Calculated properties

PdNi (space group R-3m), +2% biaxial strain in the (0001) plane; MACE-MPA-0 (machine-learned potential); volume: 13.7 Å³ per atom
Pb3SO6 (space group Cmcm); PBE0@PBE; computed band gap: 4.61 eV
WTiSi2 (space group P-6m2); DFT (PBE); volume: 15.0 Å³ per atom
WMoS3Se, sheet; DFT (PBEsol) (remark: doubtful); electron affinity: 4.06 eV
ScTaPd6 (space group P4/mmm); DFT (r2SCAN) (remark: doubtful: it includes the strain energy of another functional's geometry); formation energy: -0.69 eV per atom
GeSi7 (space group R3m), +1% biaxial strain in the (0001) plane; DFT-LDA; volume: 20.4 Å³ per atom
HfO2 (space group P42/nmc); DFT (PBEsol); volume: 10.8 Å³ per atom [measured: HfO2 (P21/c): volume 11.53 Å³/atom (diffraction)]
Pt3TeSe5 (space group P3m1); optB86b-vdW; formation energy: -0.36 eV per atom
RbKCoF5 (space group C2/m); DFT (r2SCAN); computed gap between filled and empty bands at the mesh's k-points, which can be wider than the band gap (0 if under 0.1 eV): 1.16 eV
MnS2 (space group Pa-3), no spin; DFT (PBEsol); energy relative to the ferromagnetic start: 220.0 meV per Mn atom
Pt5NiGe3Si (space group Amm2); DFT (PBEsol); density of states within about 0.2 eV of the Fermi level: 0.407 states/eV per atom
Cd2HgSeTe2 (space group I-4m2); PET-OMAD-S (machine-learned potential); bulk modulus: 43 GPa